Computed values

Q: What does LDA give for rhombohedral Hg2Zn2Se2TeS (R3m, No. 160)?
A: The mean atomic volume is 25.0 A^3/atom.

Q: What does PBE give for monoclinic Al6Sb2PAs3 (Cm, No. 8)?
A: The mean atomic volume is 25.1 A^3/atom.

Q: What does PBEsol give for cubic Heusler Mn3Ga (remark: not the ground state)?
A: The mean atomic volume is 11.3 A^3/atom.

Task: estimate the PBEsol result for ThCo2Si2 (I4/mmm).
Answer: mean atomic volume 15.2 A^3/atom

Q: What does PBEsol+U give for tetragonal BaCu2O2 (I41/amd, No. 141)?
A: The mean atomic volume is 16.2 A^3/atom.
Measurements on it find a volume of 16.48 Å³/atom (diffraction).

Q: What does PBEsol give for monoclinic PdNiSi2 (P21, No. 4)?
A: The mean atomic volume is 12.6 A^3/atom.

Q: What does revTPSS give for cubic AgLiSe (F-43m, No. 216)?
A: The mean atomic volume is 19.6 A^3/atom.

Task: estimate the r2SCAN result for orthorhombic Sc3AlGaN5 (Imm2, No. 44).
Answer: mean atomic volume 10.4 A^3/atom

Q: What does GFN1-xTB (tight binding) give for cubic ordered GaAs0.75P0.25 (P-43m, No. 215)?
A: The mean atomic volume is 23.6 A^3/atom.

Task: estimate the rev-vdW-DF2 result for CdHg5Te6 (P1).
Answer: mean atomic volume 32.0 A^3/atom

Q: What does PBE give for trigonal BaSr2HfTi2O9 (P-3m1, No. 164)?
A: The mean atomic volume is 13.1 A^3/atom.

Task: estimate the LAK result for fcc Ag.
Answer: mean atomic volume 19.4 A^3/atom
As measured, it has a volume of 17.06 Å³/atom (diffraction).

Task: estimate the r2SCAN result for orthorhombic ordered Zn0.5Cd0.5As2 (F222, No. 22).
Answer: mean atomic volume 23.4 A^3/atom

Q: What does PBE+D3(BJ) give for monoclinic ordered Bi2S0.5Se2.5 (Pm, No. 6)?
A: The mean atomic volume is 27.8 A^3/atom.

Q: What does PET-MAD-S 1.6 (machine-learned potential) give for Zr2Au3In3 (P-4m2)?
A: The mean atomic volume is 20.0 A^3/atom.

Q: What does PBEsol give for L12 NiPt3?
A: The mean atomic volume is 14.0 A^3/atom.

Task: estimate the PBEsol result for orthorhombic AuPTeI (Pmc21, No. 26).
Answer: mean atomic volume 26.8 A^3/atom

Q: What does PBE give for Ba3Sr3Pb2S2 (P-4m2)?
A: The mean atomic volume is 41.1 A^3/atom.

Task: estimate the LDA result for rhombohedral Na2Li2TaNb3O12 (R3, No. 146).
Answer: mean atomic volume 10.9 A^3/atom

Task: estimate the PET-OMat-S (machine-learned potential) result for orthorhombic Ba4AlFeNb2O12 (Amm2, No. 38) (remark: doubtful).
Answer: mean atomic volume 13.7 A^3/atom

Task: estimate the PBE result for GeSiC (C2/m).
Answer: mean atomic volume 14.7 A^3/atom

Task: estimate the MACE-MPA-0 (machine-learned potential) result for tetragonal Mn2ZnAl (P4/mmm, No. 123).
Answer: mean atomic volume 13.4 A^3/atom

Task: estimate the PET-OMat-S (machine-learned potential) result for Ge2Sb2Te5 (Cm).
Answer: mean atomic volume 32.3 A^3/atom

Task: estimate the PET-MAD-S 1.6+D3(BJ) (machine-learned potential) result for monoclinic CaCdI4 (P2/m, No. 10).
Answer: mean atomic volume 37.6 A^3/atom